PET-MAD-S 1.6 (machine-learned potential) run on Mo2Nb (space group No. 69) finished: Hill shear modulus = 76.98 GPa, Hill-averaged Young's modulus = 199.1 GPa, ν (Hill average) = 0.293, longitudinal wave speed c_L in a polycrystal = 5.238 km/s, aggregate shear-wave velocity V_S = 2.834 km/s, Debye temperature from elastic constants = 370.2 K
PET-OMAD-S (machine-learned potential) run on Ga6P3As2Sb (space group No. 156) finished: Hill shear modulus = 35.65 GPa, Hill-averaged Young's modulus = 90.58 GPa, elastic stiffness coefficient c11 = 114.8 GPa, elastic stiffness coefficient c12 = 47.05 GPa, elastic stiffness coefficient c13 = 31.54 GPa, elastic stiffness coefficient c33 = 142.8 GPa
DFT (LDA) run on InGaAsSb (space group No. 160) finished: Hill shear modulus = 30.86 GPa, Hill-averaged Young's modulus = 78.52 GPa, elastic stiffness coefficient c11 = 104.6 GPa, elastic stiffness coefficient c12 = 37.17 GPa, elastic stiffness coefficient c13 = 30.20 GPa, elastic stiffness coefficient c33 = 112.7 GPa
DFT-PBE run on rock-salt PbTe (space group Fm-3m) finished: Hill shear modulus = 24.41 GPa, Hill-averaged Young's modulus = 60.75 GPa, elastic stiffness coefficient c11 = 106.9 GPa, elastic stiffness coefficient c12 = 6.04 GPa, elastic stiffness coefficient c44 = 14.31 GPa [measured: shear modulus = 22.6 GPa, Young's modulus = 56 GPa (cubic, polycrystal, 293 K), C11 = 125.8 GPa (10 K, measured by Houston et al.), C12 = 7.7 GPa (single crystal, 298 K, adiabatic), C44 = 13 GPa (302 K, ultrasonic pulse-echo)]
SevenNet-0 (machine-learned potential) run on BiRuLa2O6 (space group R3) finished: Hill shear modulus = 19.00 GPa, Hill-averaged Young's modulus = 53.20 GPa, elastic stiffness coefficient c11 = 165.6 GPa, elastic stiffness coefficient c12 = 125.8 GPa, elastic stiffness coefficient c13 = 80.07 GPa, elastic stiffness coefficient c33 = 70.91 GPa
PBEsol+D3 run on LiZnP (space group F-43m) finished: Hill shear modulus = 54.06 GPa, Hill-averaged Young's modulus = 129.4 GPa, elastic stiffness coefficient c11 = 132.1 GPa, elastic stiffness coefficient c12 = 40.87 GPa, elastic stiffness coefficient c44 = 60.57 GPa
SevenNet-l3i5 (machine-learned potential) run on As2TaNb3Ge4Sb2 (space group No. 107) finished: Hill shear modulus = 63.34 GPa, Hill-averaged Young's modulus = 166.9 GPa, elastic stiffness coefficient c11 = 279.6 GPa, elastic stiffness coefficient c12 = 85.19 GPa, elastic stiffness coefficient c13 = 106.1 GPa, elastic stiffness coefficient c33 = 221.5 GPa
DFT-PBE run on zinc-blende ZnO finished: Hill shear modulus = 39.44 GPa, Hill-averaged Young's modulus = 107.3 GPa, elastic stiffness coefficient c11 = 153.8 GPa, elastic stiffness coefficient c12 = 114.3 GPa, elastic stiffness coefficient c44 = 62.46 GPa [measured: ZnO (P63mc): Young's modulus = 116 GPa (ceramic, 298 K, 1.8% porosity); ZnO (wurtzite, P63mc): shear modulus = 46.3 GPa (single crystal, 298 K, Hill average from single-crystal constants, ultrasonic pulse)]
PET-OMAD-S (machine-learned potential) run on Ti2Ta3C3Si2 (space group No. 160) finished: Hill shear modulus = 46.79 GPa, Hill-averaged Young's modulus = 129.8 GPa, elastic stiffness coefficient c11 = 283.4 GPa, elastic stiffness coefficient c12 = 126.4 GPa, elastic stiffness coefficient c13 = 151.9 GPa, elastic stiffness coefficient c33 = 314.0 GPa
MACE-MPA-0 (machine-learned potential) run on RuFeP (space group No. 38) finished: Hill shear modulus = 64.36 GPa, Hill-averaged Young's modulus = 176.2 GPa
PET-MAD-S 1.6 (machine-learned potential) run on HgCd2Mg2Se5 (space group No. 156) finished: Hill shear modulus = 16.35 GPa, Hill-averaged Young's modulus = 44.02 GPa, elastic stiffness coefficient c11 = 70.82 GPa, elastic stiffness coefficient c12 = 38.52 GPa, elastic stiffness coefficient c13 = 33.77 GPa, elastic stiffness coefficient c33 = 75.94 GPa
PET-OMAD-S+D3(BJ) (machine-learned potential) run on SnSiC2 (space group No. 186) finished: Hill shear modulus = 100.9 GPa, Hill-averaged Young's modulus = 252.5 GPa, elastic stiffness coefficient c11 = 309.2 GPa, elastic stiffness coefficient c12 = 108.8 GPa, elastic stiffness coefficient c13 = 71.21 GPa, elastic stiffness coefficient c33 = 406.1 GPa
DFT-PBE run on trigonal tellurium (remark: doubtful) finished: Hill shear modulus = 16.93 GPa, Hill-averaged Young's modulus = 41.05 GPa, elastic stiffness coefficient c11 = 34.25 GPa, elastic stiffness coefficient c12 = 7.94 GPa, elastic stiffness coefficient c13 = 21.71 GPa, elastic stiffness coefficient c33 = 66.72 GPa [measured: shear modulus = 16 GPa (trigonal), Young's modulus = 41 GPa, C11 = 33 GPa (single crystal), C12 = 9 GPa (single crystal, 293 K, ultrasonic), C13 = 24.9 GPa (single crystal), C33 = 71.7 GPa (single crystal)]
DFT-PBEsol run on AlB2N2P (space group No. 156) finished: Hill shear modulus = 135.3 GPa, Hill-averaged Young's modulus = 335.0 GPa, elastic stiffness coefficient c11 = 386.4 GPa, elastic stiffness coefficient c12 = 154.3 GPa, elastic stiffness coefficient c13 = 78.07 GPa
DFT (LDA) run on Ge7Se6Te (space group No. 12) finished: Hill shear modulus = 51.83 GPa, Hill-averaged Young's modulus = 123.9 GPa, ν (Hill average) = 0.195, longitudinal wave speed c_L in a polycrystal = 4.742 km/s, aggregate shear-wave velocity V_S = 2.919 km/s, Debye temperature from elastic constants = 344.1 K
SevenNet-0 (machine-learned potential) run on TaScSr2O6 (space group No. 123) finished: Hill shear modulus = 82.37 GPa, Hill-averaged Young's modulus = 208.8 GPa, elastic stiffness coefficient c11 = 312.4 GPa, elastic stiffness coefficient c12 = 78.14 GPa, elastic stiffness coefficient c13 = 74.68 GPa, elastic stiffness coefficient c33 = 269.1 GPa